Ba3SrO4 in Pm-3m, +1.5% uniaxial strain along [001] by rigid-ion Morse (force field) → strain energy per atom 1.803 meV per atom, uniaxial normal stress (compression negative) 1.876 GPa
K₃NaS₂O₈ in P3̄m1, at 10 gigapascals by PBEsol (remark: doubtful) → directionally averaged hole effective mass (harmonic mean) 4.837 m_e
Zr₄TiO₁₀ in R3̄m by PBEsol → length of lattice vector a 3.558 angstrom, c lattice constant 43.02 angstrom, density 6.048 g/cc, average nearest-neighbor distance 2.137 angstrom
Co₂Ni₃Si₁₀ in Immm, biaxially strained by +2% in the (001) plane, cell otherwise fixed by PBEsol → density of electronic states g(E) within roughly 0.4 eV on either side of the Fermi level 0.204 states/eV per atom, strain energy per atom 12.34 meV per atom, average in-plane stress (tensile positive) 7.322 GPa
SnGeSi₂O₈ in P2/m, +1% [010] uniaxial strain by rigid-ion Morse (force field) → strain energy per atom 0.946 meV per atom, uniaxial normal stress (compression negative) 3.188 GPa
β-MoSi2 in P6222 by optB88-vdW → ΔH_f -0.3 eV/atom [measured: MoSi2 (I4/mmm): formation enthalpy -137.1 kJ/mol (298 K, combustion calorimetry)]
Ga₃AlPAs₃ in R3m, (0001) in-plane biaxial strain of +1% by PBEsol → average volume per atom 22 Å³/atom
pyrite-type MgTe₂, (111) in-plane biaxial strain of -1.5% by LDA (remark: without LO-TO splitting) → highest phonon wavenumber at q = 0 (without LO–TO splitting) 251 1/cm
Al₃P₂As in Pmm2 by PBE → ΔH_f -0.6 eV/atom
BaSrZr2Se6 in P-6m2 by PBEsol → density of electronic states g(E) within roughly 0.2 eV on either side of the Fermi level 0.238 states/eV per atom
ZnSn3O4 in P4mm, at 1.5 GPa by rVV10 → calculated direct band gap 1.606 eV
TiV in Pm3̄m by MEAM (force field) (remark: without LO-TO splitting) → highest phonon wavenumber at q = 0 (without LO–TO splitting) 396 1/cm
Sc₃InAlN₅ in R3m, (0001) in-plane biaxial strain of +2% by r2SCAN → effective mass of electrons 0.45 m_e
SiGe in Amm2, (100) in-plane biaxial strain of -1.2% by PBE (remark: without LO-TO splitting) → highest phonon wavenumber at q = 0 (without LO–TO splitting) 472 1/cm [measured: Si0.5Ge0.5 (diamond-type random alloy, Fd-3m): highest zone-centre phonon 490 cm⁻¹ (film, 300 K, Raman scattering)]
Fe₂CoGa in P4/mmm by revPBE → calculated E_g 0.0 eV
La₂AlFeO₆ in P4/mmm by PBE → calculated E_g 0.0 eV